Computed values

Calculations on the (010) facet of Cd$_2$Mg$_2$S$_3$Se [Cm] (d$_{slab}$ = 4.1 Å) with sX-LDA yield a calculated direct gap E$_g$,dir of 3.356 eV.

With HISS, we obtain for Zn$_2$HgSSe$_2$ [Imm2] a calculated direct gap E$_g$,dir of 1.771 eV and a m$_h$* (harmonic average over directions) of 0.305 m_0.

With HSE06, we obtain for a (101)-oriented film of W$_2$Ca$_3$N$_6$ (around 8 Å in thickness, indices relative to the ordered structure's axes) a calculated direct gap E$_g$,dir of 1.771 eV.

Experiment gives Al0.8In0.2N (alloy, P63mc) a band gap of 4.24 eV (film, along c, 300 K, spectroscopic ellipsometry). With HSE06, we obtain for the (100) facet of Al$_4$InN$_5$ [I$\bar{4}$] (d$_{slab}$ = 14.2 Å) a calculated direct gap E$_g$,dir of 2.151 eV.

Measurements on bulk PbTe (rocksalt, Fm-3m) find a smallest direct gap of 0.32 eV (300 K). Calculations on the (110) facet of rock salt PbTe [Fm$\bar{3}$m] (d$_{slab}$ = 13.7 Å) with r2SCAN+rVV10 yield a calculated direct gap E$_g$,dir of 1.115 eV.

Calculations on a (100)-oriented film of CdK$_2$GeSe$_4$ (~8 Å thick, indexed on the ordered crystal's axes, outermost Se replaced by S) with HISS+SOC yield a calculated direct gap E$_g$,dir of 3.190 eV.

With HSE06, we obtain for the (110) surface of CaLaCuTe3 [P21/m] (7.7 Å film) a calculated direct gap E$_g$,dir of 1.983 eV.

With HSEsol, we obtain for a freestanding sheet of CaS$_2$C$_2$O$_6$F$_6$ [R$\bar{3}$] (number of layers: 2) a calculated direct gap E$_g$,dir of 8.588 eV.

With HISS, we obtain for the (110) facet of TaNaN$_2$ [I$\bar{4}$2d] (d$_{slab}$ = 11.3 Å) a calculated direct gap E$_g$,dir of 2.565 eV.

Calculations on a freestanding sheet of SnGeSe$_3$ [P2$_1$/c] (1 layer thick) with HSE06 yield a calculated direct gap E$_g$,dir of 2.254 eV.

Calculations on the (100) facet of Sc$_2$S$_2$Se [Immm] (d$_{slab}$ = 3.7 Å) with GAM yield a calculated direct gap E$_g$,dir of 1.778 eV.

With HSE06, we obtain for the (11$\bar{2}$0) facet of Sn$_4$GeTe$_5$ [R$\bar{3}$m] (d$_{slab}$ = 4.4 Å) a calculated direct gap E$_g$,dir of 1.000 eV.

Calculations on the (110) facet of Fr$_5$Br$_2$I$_3$ [C2/m] (d$_{slab}$ = 5.1 Å) with PBEsol yield a calculated direct gap E$_g$,dir of 3.347 eV.

Measurements on bulk AgCl (Fm-3m) find a smallest direct gap of 5.15 eV (single crystal, direct transition at zone centre). With HSE06, we obtain for the (110) surface of AgCl [P42/mnm] (12.5 Å film) (remark: doubtful: the cells may differ in a second way, such as a distortion that only some of them made, so their differences needn't come from the stated change) a calculated direct gap E$_g$,dir of 2.813 eV.

With r2SCAN+rVV10, we obtain for GaInPSb [Pmm2] a calculated direct gap E$_g$,dir of 0.291 eV.

With HSE06, we obtain for HgCuSI [Pna2$_1$] a calculated direct gap E$_g$,dir of 1.759 eV.

Calculations on the (100) facet of GaIn$_4$P$_4$As [Imm2] (d$_{slab}$ = 8.2 Å) with HSE06 yield a calculated direct gap E$_g$,dir of 1.788 eV.

With HSE06, we obtain for a (010)-oriented film of LaPTe (~8 Å thick, indexed on the ordered crystal's axes, outermost Te replaced by S) a calculated direct gap E$_g$,dir of 0.418 eV.

With HISS, we obtain for a freestanding sheet of CoCl$_3$ [P$\bar{3}$1m] (number of layers: 3) a calculated direct gap E$_g$,dir of 4.024 eV.

With HSE06, we obtain for RaCoO6At [P312] a calculated direct gap E$_g$,dir of 2.915 eV.

Calculations on the (11$\bar{2}$0) facet of Be$_2$LiNaAs$_2$ [P$\bar{3}$m1] (d$_{slab}$ = 9.5 Å) with LDA yield a calculated direct gap E$_g$,dir of 1.181 eV.

Calculations on the (10$\bar{1}$0) facet of TlRbI$_2$ [R$\bar{3}$m] (d$_{slab}$ = 4.3 Å) with HSE06 yield a calculated direct gap E$_g$,dir of 2.635 eV.

Calculations on the (100) surface of Hg2Zn3Se5 [Imm2] (8.2 Å film) with r2SCAN yield a calculated direct gap E$_g$,dir of 1.553 eV.

With HISS+SOC, we obtain for AlBiO4 [Cmmm] a calculated direct gap E$_g$,dir of 2.463 eV.